DFT results

r2SCAN meta-GGA predicts that Sr3ZrHfTiO9 [Amm2] (under an applied pressure of 6 GPa) has a V/N of 13 Å³ per atom.
PET-OMAD-S (machine-learned potential) predicts that Al3PAs2 [Imm2] ([010] axis strained uniaxially by -2%) has a V/N of 22 Å³ per atom.
In the lab, Mg2Sn (Fm-3m) at ambient pressure shows a volume of 25.80 Å³/atom (diffraction). GGA-PBE predicts that antifluorite magnesium stannide [Fm-3m] (under an applied pressure of 2 GPa) has a V/N of 25 Å³ per atom.
As measured, PdO (P42/mmc) has a volume of 12.23 Å³/atom (diffraction). GGA-PBEsol predicts that tetragonal palladium oxide has a V/N of 12 Å³ per atom.
PBE+U predicts that Ba2VOF6 [Cc] has a V/N of 16 Å³ per atom.
GGA-PBE predicts that CaFeSi [P63/mmc] has a V/N of 19 Å³ per atom.
GGA-PBEsol predicts that ordered Mg0.375Zn0.625O [P3m1] (P3m1 site ordering, fraction of unlike pairs = 25%) has a V/N of 12 Å³ per atom.
GGA-PBE predicts that ordered FeW0.5Mo0.5O4 [P2] (biaxial ε∥ = -0.8%, (010) plane) has a V/N of 11 Å³ per atom.
MACE-MPA-0 (machine-learned potential) gives ordered Ta0.75Nb0.25C [P-6m2] a V/N of 13 Å³ per atom.
GGA-PBE predicts that Sr3TiRu2O9 [Cmmm] ([100] axis strained uniaxially by +2.25%) has a V/N of 12 Å³ per atom.
GGA-PBEsol predicts that CaCdCo5Zn5 [P3m1] has a V/N of 14 Å³ per atom.
GGA-PBEsol gives MgAg2SnSe4 [C2/m] a V/N of 21 Å³ per atom.
RPBE gives L10 NiPt [P4/mmm] (ferromagnetic order) a V/N of 14 Å³ per atom.
PET-OMat-S (machine-learned potential) predicts that TaNb3P4 [C2] (-1.5% biaxial strain in the (001) plane) has a V/N of 16 Å³ per atom.
r2SCAN meta-GGA gives Sb2S2Te [I4/mmm] (under an applied pressure of 2 GPa) a V/N of 25 Å³ per atom.
r2SCAN meta-GGA gives LaPd2Ge2 [I4/mmm] ([001] axis strained uniaxially by -3%) a V/N of 19 Å³ per atom.
GGA-PBEsol predicts that CuAgAl2Se4 [I-4] (biaxial ε∥ = +2%, (001) plane) has a V/N of 23 Å³ per atom.
DFT-LDA gives InScO3 [C2/m] a V/N of 12 Å³ per atom.
SevenNet-0 (machine-learned potential) gives CoNi3Ge2Si2 [P4mm] ([001] axis strained uniaxially by +0.8%) a V/N of 12 Å³ per atom.
GGA-PBE gives VMoSi2 [Pmmm] a V/N of 14 Å³ per atom.
PET-MAD-S 1.6 (machine-learned potential) predicts that ordered In0.4Ga0.4Al0.2As [R3m] (biaxial ε∥ = +1%, (0001) plane) has a V/N of 25 Å³ per atom.
r2SCAN meta-GGA gives InBP2 [R3m] a V/N of 18 Å³ per atom.
MACE-MPA-0 (machine-learned potential) predicts that ordered ZnIn0.5Al1.5O4 [Cm] ([100] axis strained uniaxially by +2%) has a V/N of 11 Å³ per atom.
In the lab, TiO2 (P42/mnm) shows a volume of 10.41 Å³/atom (diffraction). GGA-PBE predicts that titanium dioxide-II [Pbcn] has a V/N of 10 Å³ per atom.